DFT results

PET-MAD-S 1.6 (machine-learned potential) run on PbCdS2 (space group P4/mmm) finished: cell volume per atom = 23.7 Å³/atom
GGA-PBEsol run on NbS (space group P-6m2), +2.25% biaxial strain in the (0001) plane finished: cell volume per atom = 15.6 Å³/atom [measured: unstrained NbS (P-6m2): volume 15.55 Å³/atom (diffraction)]
HSE run on Hf5C4O (space group R-3m), -1% uniaxial strain along [11-20] finished: calculated energy gap = 0.00 eV
HSE run on LiBi2NbO6 (space group P21/c) finished: theoretical density = 7.974 g/cc, average nearest-neighbor distance ⟨dNN⟩ = 2.046 Å, a-axis length = 5.520 Å, lattice parameter b = 5.953 Å, cell parameter along the c axis = 9.441 Å, lattice angle β of the conventional cell = 124.5 deg